How well do first-principles methods describe Cs3Ru2Cl9 (P63/mmc)?

Volume
- calculated, r2SCAN+rVV10: 27.63 Å³/atom
- measured: 28.31 Å³/atom (diffraction)